First-principles data

* ordered InP₀.₈As₀.₂ (Imm2): DFT-PBE (remark: without LO-TO splitting) top zone-centre optical mode 320 cm⁻¹
* CaMgGe (F-43m): DFT-PBE (remark: without LO-TO splitting) top zone-centre optical mode 218 cm⁻¹
* ordered In₀.₅Al₀.₅P₀.₅Sb₀.₅ (P3m1): PET-OMat-S (machine-learned potential) (remark: without LO-TO splitting) top zone-centre optical mode 325 cm⁻¹
* GeSi2C2Sn (Imm2): DFT-PBEsol (remark: without LO-TO splitting) top zone-centre optical mode 845 cm⁻¹
* ZrTiCS (R3m): PET-MAD-S 1.6 (machine-learned potential) (remark: without LO-TO splitting) top zone-centre optical mode 561 cm⁻¹
* Ta₂Ga₃ (P4/m): PET-OMat-S (machine-learned potential) (remark: without LO-TO splitting) top zone-centre optical mode 231 cm⁻¹
* HfMoN₂ (P-6m2): DFT-PBEsol (remark: without LO-TO splitting) top zone-centre optical mode 551 cm⁻¹
* Fe₂Co₂Ni (C2/m): MEAM (force field) (remark: without LO-TO splitting) top zone-centre optical mode 437 cm⁻¹
* WGeSi (Cmcm): PET-OMat-S (machine-learned potential) (remark: without LO-TO splitting) top zone-centre optical mode 360 cm⁻¹
* CrGeTe₂ (Pnnm): PET-OMat-S (machine-learned potential) (remark: without LO-TO splitting) top zone-centre optical mode 182 cm⁻¹
* ordered PdGe₀.₅Si₀.₅ (Pmc2₁): DFT-PBE (remark: without LO-TO splitting) top zone-centre optical mode 333 cm⁻¹
* ordered InP₀.₆As₀.₄ (I-4m2): DFT-PBE (remark: without LO-TO splitting) top zone-centre optical mode 306 cm⁻¹
* HfCoNiSi₂ (I-4m2): PET-OMat-S (machine-learned potential) (remark: without LO-TO splitting) top zone-centre optical mode 508 cm⁻¹
* SrFI (P4/nmm), sheet, 1 layer: SevenNet-0+D3(BJ) (machine-learned potential) (remark: without LO-TO splitting) top zone-centre optical mode 277 cm⁻¹
* PtPd₂Bi₃ (R-3c): PET-OMAD-S (machine-learned potential) (remark: without LO-TO splitting) top zone-centre optical mode 179 cm⁻¹
* TiTaRu₂ (P4/mmm): PET-MAD-S 1.6 (machine-learned potential) (remark: without LO-TO splitting) top zone-centre optical mode 235 cm⁻¹
* Sb₂AsClBr₂ (Pmn2₁): MACE-MPA-0+D3(BJ) (machine-learned potential) (remark: without LO-TO splitting) top zone-centre optical mode 200 cm⁻¹
* Ta2MoCN2 (Amm2): DFT-PBEsol (remark: without LO-TO splitting) top zone-centre optical mode 765 cm⁻¹
* FeCo₄ (Immm): MEAM (force field) (remark: without LO-TO splitting) top zone-centre optical mode 277 cm⁻¹
* Sc₅InN₆ (C2/m): DFT-PBE (remark: without LO-TO splitting) top zone-centre optical mode 607 cm⁻¹
* MgSiO3 (R3c): rigid-ion Morse (force field) (remark: without LO-TO splitting) top zone-centre optical mode 950 cm⁻¹; vs measured: MgSiO3 (R-3): highest zone-centre phonon 802 cm⁻¹ (powder, 293 K, Raman spectroscopy)
* AuCuSb₂ (P-3m1): PET-OMAD-S (machine-learned potential) (remark: without LO-TO splitting) top zone-centre optical mode 195 cm⁻¹
* YScAl₂N₄ (R-3m): MACE-MPA-0+D3(BJ) (machine-learned potential) (remark: without LO-TO splitting) top zone-centre optical mode 689 cm⁻¹
* ScVAlAs (Pmn21): DFT-PBEsol (remark: without LO-TO splitting) top zone-centre optical mode 385 cm⁻¹